Computed values

compound, symmetry, system, method, remark, result, observed
KNbO3, R-3, -, GGA-PBEsol, -, computed band gap 3.95 eV, -
BiSbSe₂Te, "P2₁/m, #11", -, rVV10, doubtful: the gap is so narrow that the bands may be inverted, hole mass (harmonic mean over directions) 0.152 m_e, -
omega-phase Ti, -, -, HSE, -, density of states within about 0.4 eV of the Fermi level 0.633 states/eV per atom, -
Ag (311), "Fm3̄m, #225", 9.8 Å film, r²SCAN, -, mean distance to the nearest neighbour 2.836 Å; distance between the film's outermost nuclei 8.432 Å; shortest distance between two atoms 2.821 Å, -
PtGaSi, F-43m, -, MS-PBEl, doubtful, density of states within about 0.4 eV of the Fermi level 0.381 states/eV per atom, -
WRu₁₂, "Im3̄, #204", "gold substitutional on ruthenium, 1 in 24", r²SCAN, -, lattice constant a 7.196 Å; mean distance from the doped site to its 11 nearest neighbours 2.737 Å; change in volume per atom 0.918 %, -
trirutile-type NiTa₂O₆, -, -, HISS, -, computed widest gap near the Fermi level 5.053 eV; computed gap between filled and empty levels 5.053 eV; largest spin moment on one atom 1.774 μB, "ordered moment = 1.6 μB (for Ni, 1.5 K, neutron powder diffraction)"
Nb₄AlGeC₂ (112̄0), "P6̄m2, #187", 4.7 Å film, GGA-PBEsol, -, surface energy 2.63 J/m2, -
In2Ga4P3As3, P-4m2, "neutral H interstitial, 24-atom cell, from the pure elements", mBEEF, doubtful: it includes the strain energy of another functional's geometry, formation energy 1.85 eV, -
KV₂Br₆, "P3̄1m, #162", -, HSE, -, net magnetic moment 0.56 μB/atom, -
Nb₃CrFe₈, "Cm, #8", "ruthenium substitutional on iron (site 1 of 4), 1 in 24", GGA-PBEsol, doubtful, lattice constant a 8.149 Å; lattice constant b 4.700 Å; lattice constant c 8.173 Å; mean distance from the doped site to its 6 nearest neighbours 2.396 Å; change in volume per atom 1.282 %, -
MgSc₂Ir, "Fm3̄m, #225", "hafnium substitutional on scandium, 1 in 16", GGA-PBEsol, -, substitution energy 0.21 eV, -
CaMnF₆ (010), "C2/m, #12", 14.3 Å film, r2SCAN+rVV10, -, surface energy 0.73 J/m2, -
Sc₈As₄S₃, "C2/m, #12", "tungsten substitutional on scandium (next to 2 As and 3 S), 1 in 16", r2SCAN+rVV10, -, substitution energy 4.94 eV, -
SnGeSeTe (010), "R3m, #160", 4.2 Å film, LDA, -, electron affinity 4.16 eV, -
Ti₂As, "P31m, #157", "molybdenum substitutional on titanium (11-fold site), 1 in 18", HSE, -, substitution energy 1.50 eV, -
V₃W₄C₂N₅, "P3m1, #156", -, r2SCAN+SOC, -, density of states within about 0.4 eV of the Fermi level 0.292 states/eV per atom, -
K₂HgGeSe₄ (100), "I4̄2m, #121", 15.9 Å film, LDA, doubtful: it includes the strain energy of another functional's geometry, surface energy 0.29 J/m2, -
WPt₈ (001), "I4/mmm, #139", 5.8 Å film, r2SCAN+SOC, -, computed band gap 0.00 eV, -
Hf₃Te₂, "I4/mmm, #139", "sulfur substitutional on tellurium, 25% S", r²SCAN, -, density of states within about 0.4 eV of the Fermi level 0.420 states/eV per atom, -
hexagonal YSi₂ (101̄1), -, 13.1 Å film, MS-PBEl, -, density of states within about 0.2 eV of the Fermi level 0.521 states/eV per atom, -
Hf₃TiSe₄Te₄, "P3m1, #156", "bismuth substitutional on selenium (site 3 of 4), 1 in 12", r2SCAN+D3(BJ)-ATM, -, density of states within about 0.4 eV of the Fermi level 0.336 states/eV per atom, -
Sc₃Ru₃Ge₂Si, "P6̄2m, #189", "neutral scandium vacancy, 27-atom cell", HSE, -, density of states within about 0.4 eV of the Fermi level 0.360 states/eV per atom, -
In₄PAsSb₂, "I4̄2m, #121", "neutral native phosphorus interstitial, 32-atom cell", r²SCAN, -, largest shift of a host atom 0.941 Å, -